First-principles data

[r²SCAN] rhombohedral CuW2O6 in R32, rhombohedral: V/N = 11.5 Å³ per atom
[r2SCAN+rVV10] La4Zn3Sb8 in I-42m: V/N = 27.3 Å³ per atom
[r²SCAN] monoclinic Co5Ni2 in C2/m, monoclinic: V/N = 10.6 Å³ per atom
[r²SCAN] hexagonal ReCo3Ni2 in P-62m, hexagonal: V/N = 11.3 Å³ per atom
[r²SCAN] trigonal Ga12BiAs11 in P3m1, trigonal: V/N = 23.4 Å³ per atom
[r2SCANh] triclinic CuMg30GaTi8N32 in P1, triclinic: V/N = 11.7 Å³ per atom
[r²SCAN] Ta7WSi16 in F222: V/N = 14.3 Å³ per atom
[r²SCAN] hexagonal Nb3Al2C2 in P6_3/mmc, hexagonal: V/N = 14.6 Å³ per atom
[r²SCAN] cubic InSi23 in Pm-3n, cubic: V/N = 22.2 Å³ per atom
[r2SCAN+rVV10] monoclinic Rb3LuF6 in C2/c, monoclinic, nonmagnetic calculation: V/N = 18.8 Å³ per atom
[r²SCAN] tetragonal IrPd2Al2Bi in P4/nmm, tetragonal: V/N = 17.2 Å³ per atom
[HSE] triclinic Zn2Ti3O8 in P1, triclinic: V/N = 11.4 Å³ per atom
[r²SCAN] orthorhombic Ba2MoO5 in Pna2_1, orthorhombic: V/N = 15.5 Å³ per atom
[r2SCAN+rVV10] ZnO: V/N = 11.7 Å³ per atom; vs expt.: volume 11.90 Å³/atom (293 K, diffraction)
[r2SCAN+rVV10] trigonal B24SbAs23 in P31m, trigonal: V/N = 13.8 Å³ per atom
[r²SCAN] orthorhombic La4FeIr5 in Pbam, orthorhombic: V/N = 21.7 Å³ per atom
[GGA-PBEsol] La2ThAlC in P4/mmm: V/N = 26.3 Å³ per atom
[r2SCAN+U] monoclinic Na2Cu(SO4)2 in C2/m, monoclinic: V/N = 13.0 Å³ per atom
[r²SCAN] cubic BaLaAlHfO6 in F-43m, cubic: V/N = 12.6 Å³ per atom
[r2SCAN+rVV10] Bi2MgTe4 in R-3m: V/N = 32.6 Å³ per atom
[r²SCAN] tetragonal NiPtAl2 in P4/mmm, tetragonal: V/N = 13.1 Å³ per atom
[r²SCAN] monoclinic ScHf8TiN12 in Cm, monoclinic: V/N = 11.7 Å³ per atom
[r2SCAN+rVV10] monoclinic CsHf8N10 in P2_1/m, monoclinic: V/N = 14.4 Å³ per atom
[r²SCAN] trigonal Ni6Rh3Sb7Te5 in P31m, trigonal: V/N = 21.1 Å³ per atom